First-principles data

r2SCAN predicts that NaBaInTeO₆ [P-6c2] has a volume of 14.6 Å³ per atom.
r²SCAN+U gives FeSc₃O₆ [C2] a volume of 11.5 Å³ per atom.
r²SCAN+U gives CoScZrO₅ [P-1] a volume of 10.7 Å³ per atom.
r2SCAN predicts that Hf₃Zn₁₁ [Immm] has a volume of 15.5 Å³ per atom.
r2SCAN predicts that LaTiGe3 [P63/mmc] has a volume of 20.4 Å³ per atom.
r2SCAN gives Sr4CaSi2 [Pbam] a volume of 35.2 Å³ per atom.
r2SCAN predicts that MnCo3Ni4B4 [P-3m1] has a volume of 9.3 Å³ per atom.
r2SCAN predicts that TiTa7Fe4Ir6Sn8 [P-421m] has a volume of 18.3 Å³ per atom.
r2SCAN gives Re₃Ge [R-3c] a volume of 15.2 Å³ per atom.
r2SCAN gives Y₂Sc₃Ni₃ [Cmcm] a volume of 20.4 Å³ per atom.
r2SCAN gives Ti₂RuO [P4/mmm] a volume of 13.4 Å³ per atom.
r²SCAN+rVV10 gives FeS (iron(II) sulfide) [Cmc2₁] a volume of 14.8 Å³ per atom. When FeS (P-62c) is measured, the volume is 15.11 Å³/atom (diffraction).
r²SCAN+U gives FeTiO₃F [P4₁] a volume of 10.8 Å³ per atom.
r²SCAN+rVV10 gives Bi2ZnFeTe5 [C2/m] a volume of 30.9 Å³ per atom.
r2SCAN gives ScGa3O6 [P21/m] a volume of 11.1 Å³ per atom.
r²SCAN+rVV10 predicts that SnReCl₆ [P-31c] has a volume of 28.3 Å³ per atom.